Calculated properties

InGa3N4 (Pmm2) by v2-sregTM => theoretical largest energy gap near the Fermi level 1.004 eV, theoretical gap between the highest occupied and lowest unoccupied levels 1.004 eV [experiment: In0.25Ga0.75N (alloy, wurtzite, P63mc): band gap = 2.71 eV (film, spectroscopic ellipsometry)]
orthorhombic perovskite CsPbCl3, v_Cl (q = 0) center (site 2 of 2), 40-atom cell, from the pure elements by HSE06 (remark: doubtful: it includes the strain energy of another functional's geometry) => energy of formation 3.44 eV
Ti2Te (110) (I4/mmm), 12.3 Å film by r²SCAN => surface formation energy 1.10 J m⁻²
Co4Ga3Ge (P4/mmm), (110) surface, 6.0 Å film by HSE06 => N(E) within ~0.2 eV of EF 0.190 states/eV per atom, DOS spin polarization near EF 2.90 %, highest spin magnetic moment among all atomic sites 1.795 Bohr magnetons